Simulation summary

## α-beryllium oxide, -1% isotropic strain within the (0001) plane
GW (G₀W₀@PBEsol) results
calculated E_g (direct): 10.56 eV
experiment: unstrained BeO (wurtzite, P63mc): band gap 10.6 eV

## YScFe4 (space group F-43m)
PW91 results
electronic density of states near the Fermi level (within about 0.2 eV): 0.852 states/eV per atom
near-E_F spin polarization: 9.08 %
highest spin moment of any atom: 1.736 μ_B

## Na2TaNbO6 (space group Pmm2)
PBEsol results
atomic volume: 12.3 Å³ per atom

## BaSrHf2O6 (space group Amm2)
HSEsol results
calculated E_g (direct): 5.406 eV

## Pt2ZnAg (space group P4/mmm), -3% isotropic strain within the (001) plane
PBEsol results
remark: without LO-TO splitting
ω_max(Γ): 210 cm^-1

## Si5GeN8 (space group Pm), biaxially strained by -2.4% in the (100) plane, cell otherwise fixed
PBEsol results
mean nearest-neighbour distance: 1.716 Å
minimum first-shell distance around Ge: 1.768 Å
maximum distance from Ge to its first-shell neighbors: 1.812 Å

## ZrV3O8 (space group P-4m2)
PET-OMat-S (machine-learned potential) results
atomic volume: 12.3 Å³ per atom

## dhcp aluminum
EAM (force field) results
remark: without LO-TO splitting
ω_max(Γ): 303 cm^-1

## CaTi2O4 (space group Cmcm), uniaxial strain ε = -0.8% along [010]
PBEsol+U results
electronic density of states near the Fermi level (within about 0.4 eV): 0.360 states/eV per atom

## Ti3Co3Ge2Si (space group P-6)
SevenNet-0 (machine-learned potential) results
frequency of the lowest Γ-point optical mode (negative values denote imaginary frequencies): 90.37 cm^-1

## CoAgAl (space group I4mm)
MACE-MPA-0 (machine-learned potential) results
incompressibility: 119 GPa

## CePb2TaO6 (space group R3)
PBE results
formation energy from the elements: -2.28 eV per atom